Simulation summary

SrMgAuGa [R3m, No. 160]
functional: r2SCAN
average volume per atom: 26 A^3/atom

MgScCu [I4mm, No. 107]
functional: HSE06
computed VBM–CBM gap: 0.0 eV

CMn2 [P-3m1, No. 164], in the unit cell of CV2
functional: r2SCAN
total magnetic moment per atom: 1.8 Bohr magnetons per atom

Ba2MgSi [Amm2, No. 38]
functional: SevenNet-0 (machine-learned potential)
G_VRH: 10.94 GPa
polycrystalline Young's modulus (Hill): 28.88 GPa
Hill-averaged Poisson ratio: 0.321
longitudinal acoustic velocity (polycrystalline average): 3.388 km s⁻¹
shear sound speed (polycrystalline): 1.741 km s⁻¹
Debye temperature Θ_D from the average sound velocity: 173.2 K

Nb4B2SnTe [P-6m2, No. 187], uniaxial [11-20] strain of -2.4%
functional: r2SCAN
lowest q = 0 optical phonon frequency ν_opt (minus sign if imaginary): 86.84 cm⁻¹

HfMo3C4 [Cmmm, No. 65]
functional: HISS
computed VBM–CBM gap: 0.0 eV

A15 V3Ir, (111) biaxial strain, ε = +1.2%
functional: LDA
D(E) averaged from about 0.2 eV below to about 0.2 eV above E_F: 0.700 states/eV per atom

V2MoRuN2 [C2]
functional: r2SCAN
D(E) averaged from about 0.4 eV below to about 0.4 eV above E_F: 0.602 states/eV per atom
highest Γ-point phonon frequency of the simulation cell: 712.6 cm⁻¹

CaZnGa2Al [I-4m2, No. 119], +3% biaxial strain in (001), no Poisson relaxation
functional: r2SCAN
D(E) averaged from about 0.2 eV below to about 0.2 eV above E_F: 0.222 states/eV per atom
energy relative to the unstrained structure: 15.77 meV/atom
average in-plane normal stress (+ tensile, − compressive): 4.106 GPa

RbBeCl3 [Cmc21]
functional: LDA
reciprocal of the direction-averaged inverse hole effective mass: 2.194 m_0

tantalum diboride [Pmmn, No. 59]
functional: LDA
average volume per atom: 10 A^3/atom
experimental value: TaB2 (P6/mmm): volume 8.93 Å³/atom (diffraction)

In2Bi [P63/mmc]
functional: r2SCAN
D(E) averaged from about 0.2 eV below to about 0.2 eV above E_F: 0.376 states/eV per atom

Rb4HClBr2 [P2/m, No. 10]
functional: PBEsol
heat of formation: -1.5 eV atom⁻¹

Rh2CuGe [Fm-3m, No. 225]
functional: TM
average volume per atom: 13 A^3/atom

B19 TiAu [Pmma, No. 51]
functional: optB86b-vdW
total magnetic moment per atom: 0.4 Bohr magnetons per atom

Ti2SnS5Se [P3m1, No. 156]
functional: rVV10
average volume per atom: 22 A^3/atom

Ca3La4O9 [R32, No. 155]
functional: MACE-MPA-0 (machine-learned potential)
remark: without LO-TO splitting
ω_max(Γ): 568 cm⁻¹

Pd3IrGeSi3 [R3, No. 146]
functional: r2SCAN
lowest q = 0 optical phonon frequency ν_opt (minus sign if imaginary): 76.18 cm⁻¹

InGa3NAs3 [Pm], +2% biaxial strain in the (010) plane
functional: PBEsol
average volume per atom: 21 A^3/atom

Ga2Al3O8 [C2/m, No. 12]
functional: r2SCAN
a: 9.728 Å
b-axis lattice constant: 5.710 Å
lattice parameter c: 4.896 Å
calculated density: 4.580 g/cm3
mean distance to the closest neighbouring atom: 1.855 Å
β angle of the conventional unit cell: 111.8 deg

ordered Ge0.5Sn2.5C [P3m1, No. 156]
functional: PBEsol
heat of formation: 0.6 eV atom⁻¹

B1-MoN [Fm-3m]
functional: PBEsol
average volume per atom: 10 A^3/atom
experimental value: MoN (P63mc): volume 10.01 Å³/atom (diffraction)

BaSc2HfO6 [R3]
functional: PBEsol
electron effective mass m*: 1.74 m_0

B3NP2 [Imm2, No. 44], uniaxial [010] strain of -3%
functional: PBEsol
energy relative to the unstrained structure: 13.66 meV/atom
uniaxial normal stress (compression negative): -15.57 GPa